DFT results

Calculations on MoSi2-type Au₂Al in I4/mmm, No. 139 with DFT-PBEsol yield a volume of 16.1 A^3/atom.
With DFT (r2SCAN), we obtain for L12 TiPt3 in Pm-3m (+1.2% biaxial strain in the (001) plane) a volume of 15.3 A^3/atom. Experimentally, unstrained TiPt3 (Pm-3m) has a volume of 14.80 Å³/atom (diffraction).
Calculations on MgSiN2 in P3m1 with PBE+D3(BJ) yield a volume of 10.8 A^3/atom.
With PET-MAD-S 1.6 (machine-learned potential), we obtain for Sc₂InN₃ in P4/mmm, No. 123 a volume of 11.8 A^3/atom.
Calculations on NiAs-type RhBi in P63/mmc with SevenNet-l3i5 (machine-learned potential) yield a volume of 21.7 A^3/atom. Experimentally, it has a volume of 20.55 Å³/atom (diffraction).
With DFT (r2SCAN), we obtain for AuPdZn₂ in Fm-3m, No. 225 a volume of 14.7 A^3/atom.
With PW91, we obtain for ZrSiC2 in P63mc a volume of 13.5 A^3/atom.
With DFT-PBE, we obtain for Mn2Cu3In in Cmc21 a volume of 14.7 A^3/atom.
Calculations on Ge₃C₅ in Cm, No. 8 with rev-vdW-DF2 yield a volume of 12.8 A^3/atom.
With CHGNet 0.3.0 (machine-learned potential), we obtain for Ti₃CN₂ in P-3m1, No. 164 (+0.5% isotropic strain within the (0001) plane) a volume of 9.8 A^3/atom.
With DFT-PBE, we obtain for ordered Hf₀.₇₅Zr₀.₂₅S₂ in C2/m, No. 12 a volume of 22.0 A^3/atom.
Calculations on LuNi₂Si₂ in I4/mmm, No. 139 with CHGNet 0.3.0 (machine-learned potential) yield a volume of 14.5 A^3/atom.
Calculations on B2 CeMg in Pm-3m, No. 221 with SCAN (remark: doubtful) yield a volume of 28.7 A^3/atom. Experiment gives it a volume of 29.61 Å³/atom (diffraction).
With MACE-MPA-0 (machine-learned potential), we obtain for IrCo₂ in P-3m1, No. 164 (remark: not the ground state) a volume of 12.4 A^3/atom.
Calculations on InGaAl₂O₆ in R3, No. 146 (+0.8% isotropic strain within the (0001) plane) with DFT-PBE yield a volume of 10.2 A^3/atom.
With DFT-PBE, we obtain for Ca₅As₃H in P6₃/mcm, No. 193 (+2% isotropic strain within the (0001) plane) a volume of 23.8 A^3/atom.